DFT results

| compound | space group | system | functional | result | lab value |
|---|---|---|---|---|---|
| perovskite rubidium manganese fluoride | - | biaxially strained by +0.8% in the (001) plane | r2SCAN | maximum atom-resolved spin moment 4.580 μ_B; energy relative to the unstrained structure 0.586 meV/atom; mean in-plane stress (negative in compression) 1.067 GPa | - |
| Ti2WMoSi4 | Pmm2 | biaxially strained by +1.5% in the (001) plane | PBEsol | longest W–X distance (X = first-shell neighbor) 3.095 Å; ε_⊥ (normal to the (001) plane) -1.531 % | - |
| Cs4ZnCl6 | Im-3m | - | TPSS | hole eff. mass (directional harmonic avg.) 2.801 m_0 | - |
| high quartz (silica) | - | [11-20], [1-100] shear strain component = +1.5% | HSE06@PBE | computed lowest direct bandgap 7.561 eV | unstrained SiO2 (P42/mnm): optical gap = 8.75 eV (single crystal, 290 K, optical absorption threshold) |
| Na2Nb2O3Te3 | R3m | - | PBE | volume 22 Å³/atom | - |
| Cu2V3BiO8 | P-1 | - | PBE+U | maximum atom-resolved spin moment 1.860 μ_B | - |
| MnZnSe2 | C2/m | +2% biaxial strain in the (001) plane, other dimensions held | PBEsol | magnetic moment 0.0 μ_B/atom | - |
| LaThW2B8 | Amm2 | - | r2SCAN | longest B–X distance (X = first-shell neighbor) 1.989 Å | - |
| ordered SnS1.5Se0.5 | Cm | Cm site ordering, fraction of unlike pairs = 38% | LDA | volume 23 Å³/atom | - |
| PbCdSeTe | Amm2 | external pressure of 4 GPa | PBE | volume 28 Å³/atom | - |
| HfZr5N6 | P-6m2 | +3.6% biaxial strain in the (10-10) plane | PET-MAD-S 1.6 (machine-learned potential) | energy relative to the unstrained structure 50.14 meV/atom; mean in-plane stress (negative in compression) 17.39 GPa | - |
| Ga2AlAs3 | P6_3mc | - | PBEsol | D_calc 4.752 g/cm³; average nearest-neighbor distance 2.452 Å; unit-cell edge length a 3.998 Å; cell parameter along the c axis 19.75 Å; As-site bond length averaged over the 4 nearest neighbours 2.455 Å | - |